DFT results

At the DD-RSH-CAM level, CdTiO₃ (cadmium titanate) (Pnma, orthorhombic) shows a calculated band gap of 4.69 eV. In experiments on it, the band gap is 2.8 eV (powder, diffuse reflectance). At the HSE06 level, Ga3AlN3Sb (Cm) (+2.4% biaxial strain in the (001) plane) shows a calculated band gap of 0.33 eV. At the B1WC level, ordered Sc₀.₅In₀.₂₅Al₀.₂₅N (C2/m, monoclinic) ([100] axis strained uniaxially by -0.8%) shows a calculated band gap of 2.72 eV. At the mBJ level, the barium lanthanum tantalum oxide Ba₂LaTaO₆ (C2/m, monoclinic) shows a calculated band gap of 4.87 eV. According to HSE06, CuO (cupric oxide) (P4₂/mmc, tetragonal) (at the lattice parameters of AgO) has a calculated band gap of 0.00 eV. At the HSE06 level, hexagonal lithium iodate (under biaxial strain of +1.6% in the (0001) plane) shows a calculated band gap of 5.17 eV. In the lab, unstrained LiIO3 (P63) shows a band gap of 4.37 eV (room-temperature experimental gap). At the HSE12s level, the calcium scandium aluminum oxide CaSc₂AlO (P4/mmm, tetragonal) shows a calculated band gap of 0.00 eV. At the PBEsol level, MgGa2 (C2/c) shows a calculated band gap of 0.00 eV. According to HSE06, CGeSn₄ (Cm, monoclinic) (at 4.5 GPa) has a calculated band gap of 0.00 eV. At the HSEsol level, intermetallic Ba₂AuCu (R3m, rhombohedral) shows a calculated band gap of 0.00 eV. According to HSE06, La3CuN (P4/mmm) has a calculated band gap of 0.00 eV. According to HISS, ordered In₀.₇₅Ga₀.₂₅Se₀.₇₅S₀.₂₅ (Cm, monoclinic) (uniaxially strained by +1.5% along [001], zero transverse strain) has a calculated band gap of 1.59 eV. According to r2SCAN+SOC, AsBi₃Nb₃Ta (Pmm2, orthorhombic) ([010] axis strained uniaxially by +1.2%) has a calculated band gap of 0.00 eV. According to PBEsol, intermetallic TiWAl (Cmcm, orthorhombic) has a calculated band gap of 0.00 eV. At the HSE06+D3 level, InS₃Si (P-31m, trigonal) (under biaxial strain of -1% in the (0001) plane) shows a calculated band gap of 2.47 eV. At the r2SCAN level, SrZrSi2O7 (C2) (on the lattice of SrZrGe2O7) shows a calculated band gap of 4.81 eV. According to optPBE-vdW, ordered Cd₀.₅Zn₀.₅S₀.₆₂₅Se₀.₃₇₅ (R3m, rhombohedral) has a calculated band gap of 0.70 eV. According to M06-2X, Ga2Al4P3Bi3 (P-4m2) has a calculated band gap of 2.67 eV. At the HSE06 level, RbKCd2P2 (P-3m1) shows a calculated band gap of 1.02 eV. At the TM level, intermetallic Hf₂PtPd (Cmmm, orthorhombic) shows a calculated band gap of 0.00 eV. At the r2SCAN level, intermetallic MnNi₂Al₃ (P4/mmm, tetragonal) shows a calculated band gap of 0.00 eV. At the PBEsol level, the tungsten titanium carbide WTi₃C₄ (I4/mmm, tetragonal) shows a calculated band gap of 0.00 eV. At the PBEsol level, LaScO₃ (lanthanum scandate) (R3c, rhombohedral) shows a calculated band gap of 4.18 eV. Experiment gives LaScO3 (Pnma) a band gap of 6.0 eV (onset of optical conductivity). At the r2SCAN level, intermetallic Mg₂Pd₃Ga (P-3m1, trigonal) (at the lattice parameters of Mg₂Pd₃Sn) shows a calculated band gap of 0.00 eV.